Calculated properties

1. diaspore (HAlO2): MACE-MPA-0 (machine-learned potential) average volume per atom 8 Å3/atom; vs experiment: volume = 7.37 Å³/atom (diffraction)